DFT results

At the HSE03 level, trigonal Br6InRbSn (P312) shows a calculated min. direct gap of 2.968 eV.

According to TM, AlC2Zr3 MAX phase (P6_3/mmc) has a N(E) within ~0.4 eV of EF of 0.297 states/eV per atom.

According to HSE06, Pd3Cd (Pm-3m) has a N(E) within ~0.2 eV of EF of 0.694 states/eV per atom.

At the rev-vdW-DF2 level, tetragonal I4In2Se (I4/mmm) shows a mean atomic volume of 41.0 A^3/atom.

At the PET-OMat-S (machine-learned potential) level, tetragonal GeSn4Te5 (I4) (under +3.38% shear between [100] and [001]) shows an elastic strain energy of -1.289 meV/atom and a shear stress of 0.078 GPa.

At the r²SCAN level, LaTi2Si4 (I4/mmm) shows a mass density of 4.793 g/cc, an average nearest-neighbour interatomic distance of 2.607 angstrom, an a of 6.582 angstrom, a c-axis length of 5.550 angstrom and an average Si-site bond length (11 nearest neighbors) of 2.863 angstrom.

At the r²SCAN level, tetragonal AuLa2LiO2Te2 (P-4m2) shows a directionally averaged hole effective mass (harmonic mean) of 0.434 m_0.

According to PET-MAD-S 1.6 (machine-learned potential), trigonal Cd4Hg2SeTe5 (P3m1) has a Hill shear modulus of 11.83 GPa, a VRH Young's modulus of 32.28 GPa, a C11 of 59.48 GPa, a C12 of 31.28 GPa, a C13 of 27.10 GPa and a C33 of 65.88 GPa.

At the PBEsol level, InGa5BSb7 (R3m) shows a heat of formation of 0.05 eV/atom.

At the r2SCANh level, CaAl2Si2-type As2BaCd2 (at 2 GPa) shows a calculated min. direct gap of 1.276 eV. As measured, As2BaCd2 (P-3m1) at ambient pressure has a band gap of 0.73 eV (powder, photoluminescence).

According to HSE06, LaIr (R-3m) (remark: without LO-TO splitting) has an ω_max(Γ) of 208 1/cm.

At the revTPSS level, cubic AuCaLaPd (F-43m) shows a N(E) within ~0.2 eV of EF of 0.603 states/eV per atom and a mean magnitude of the group velocity on the Fermi surface of 5.797 10⁵ m/s.

According to AM05, tetragonal AgMgSn2Sr (I-4m2) has a C33 of 96.77 GPa, a C44 of 29.61 GPa, a VRH Poisson's ratio of 0.276, a longitudinal wave speed cL in a polycrystal of 3.857 km/s, a vt (polycrystal) of 2.144 km/s and a θD from elastic constants of 240.1 K.

According to SevenNet-0 (machine-learned potential), ScMo5 (C2/m) (+0.75% biaxial strain in the (001) plane) (remark: without LO-TO splitting) has an ω_max(Γ) of 233 1/cm.

According to rVV10, TiAs2S6 (R3) has a mean atomic volume of 24.4 A^3/atom.

According to LDA, Mg2Zn2S3Te (R3m) has a heat of formation of -0.94 eV/atom.

According to rVV10, trigonal PtS3SeTi (P3m1) has a N(E) within ~0.2 eV of EF of 0.284 states/eV per atom, a Hill shear modulus of 26.12 GPa, a VRH Young's modulus of 65.64 GPa, a C11 of 137.0 GPa, a C12 of 40.21 GPa and a C13 of 22.01 GPa.

At the LMBJ level, LuSe2 (C2/m) shows a calculated min. direct gap of 2.100 eV.

According to r²SCAN, tetragonal Na2SiTe4Zn (I-4) (remark: without LO-TO splitting) has an ω_max(Γ) of 353 1/cm.

According to PBEsol, rhombohedral CuInSn (R-3m) has a compression modulus of 73 GPa.

According to PBEsol, tetragonal AgMgPt4Sb (P4/mmm) (remark: without LO-TO splitting) has an ω_max(Γ) of 269 1/cm.

According to PBEsol, Y2SnN (R-3m) (remark: without LO-TO splitting) has an ω_max(Γ) of 406 1/cm.

According to HSE06, monoclinic Al2As2In3NP2 (Cm) has a heat of formation of -0.42 eV/atom.

At the LDA level, trigonal B3GaP4 (P3m1) shows a mean atomic volume of 13.1 A^3/atom.

According to HSE06, trigonal CaSn2 (P-3m1) (+4.5% axial strain along [11-20] at fixed cross-section) has a calculated band-gap energy of 0.00 eV.

According to r²SCAN, cubic Be3HgTe4 (P-43m) has a mean atomic volume of 25.6 A^3/atom.

According to LDA, tetragonal GeNi2PY (I4mm) has a wavenumber of the lowest-lying optical phonon at the Brillouin zone centre (negative if imaginary) of 116.7 1/cm.

According to HSE06, orthorhombic Al2NiRh (Cmmm) (remark: doubtful: it relaxed to a cell whose proportions differ from the given one's by over 8%) has a heat of formation of -1.00 eV/atom.

According to GFN1-xTB (tight binding), tetragonal CSi6Sn (P-42m) has a mean atomic volume of 19.7 A^3/atom.

At the HSE06+D3 level, Ca2Al2Se5 (P-3m1) (+1% biaxial strain in the (0001) plane) shows a mean atomic volume of 26.3 A^3/atom.

At the PBEsol level, rhombohedral LaO3Y (R-3) shows a mean atomic volume of 15.7 A^3/atom.

At the PET-OMat-S (machine-learned potential) level, Sn2ZrS4Te2 (P3m1) (remark: doubtful: it includes the strain energy of another functional's geometry) shows a heat of formation of -0.57 eV/atom.